crystal, space group, system, theory, remark, result, measured
ScGaAlN₃, "P3m1, trigonal", -, rSCAN, -, calculated widest band gap in the vicinity of the Fermi level 3.156 eV; calculated occupied-unoccupied gap 3.156 eV, -
silver, -, -, DFT (r2SCAN), -, density of states within about 0.4 eV of the Fermi energy 0.273 states/eV per atom; orientationally averaged unscreened plasma frequency 9.319 eV; directionally averaged resistivity–mean free path product 8.521 10⁻¹⁶ Ω m², plasma energy 9.12 eV (Drude model)
selenium, "P3₁21, trigonal", "I at a substitutional site, 1 in 27", r2SCAN+rVV10, doubtful: it includes the strain energy of another functional's geometry, substitution energy 0.91 eV, -
Si₃GeSn₂, "P3m1, trigonal", -, SevenNet-0 (machine-learned potential), -, E_form 0.13 eV per atom, -
Cd₂ZnSSe₂, "I-4m2, tetragonal", "neutral S self-interstitial, 30-atom cell", PBE0, -, calculated widest band gap in the vicinity of the Fermi level 2.393 eV; calculated occupied-unoccupied gap 2.393 eV, -
PtCu₅ (10-10), "P-3m1, trigonal", 9.0 Å film, DFT-PBEsol, -, work function φ 4.84 eV, -
rock-salt YSe, Fm-3m, "(001) surface, 14.2 Å film", DFT-PBEsol, -, specific surface energy 0.50 J/m2, -
cesium triiodide, "Pnma, orthorhombic", "substitutional Se on the I site (4-fold site), 1 in 24", DFT-PBEsol, -, total magnetization of the cell 0.999 μB; largest atomic spin magnetic moment 0.203 μB, -
Mg₄AsBr₄Cl, "P-6, hexagonal", -, DFT (r2SCAN), -, mass density 3.173 g/cm3; mean NN distance 2.578 Å; lattice constant a 7.652 Å; unit cell dimension c 5.441 Å; average distance between Cl and its 3 nearest neighbours 2.492 Å; average distance between Br and its 3 nearest neighbours 2.688 Å, -
chalcopyrite cadmium germanium arsenide, "I-42d, tetragonal", -, DFT-PBEsol, -, lattice constant a 5.940 Å; unit cell dimension c 11.33 Å; mass density 5.564 g/cm3; mean NN distance 2.494 Å; minimum nearest-neighbour distance 2.452 Å, "a = 5.946, c = 11.213 Å, density 5.6 g/cm³ (chalcopyrite, pycnometric)"
ZrSSe, "R3m, rhombohedral", "sheet, 2 layers", r2SCAN+rVV10, doubtful, electron affinity χ 5.64 eV, -
Au₂InGa₂, -, "(0001) film, about 13 Å thick (on the ordered crystal's own axes), with Al for the outermost Ga", DFT-PBEsol, -, density of states within about 0.2 eV of the Fermi energy 0.369 states/eV per atom, -
1T-tin diselenide, -, "sheet, 2 layers", PBEsol+D3, -, ionization potential 5.91 eV, -
MgCd₄ZnSe₆, "Pm, monoclinic", -, BLYP, -, electron band mass 0.10 mₑ, -
TaW₂Mo₂N₅, "P-6m2, hexagonal", "substitutional Nb on the W site, 1 in 8", DFT (r2SCAN), "doubtful: the cells may differ in a second way, such as a distortion that only some of them made, so their differences needn't come from the stated change", substitution energy -2.58 eV, -
Ga₃Al₃AsP₅, "Cm, monoclinic", -, PBE+D3(BJ), -, calculated energy gap 1.47 eV, -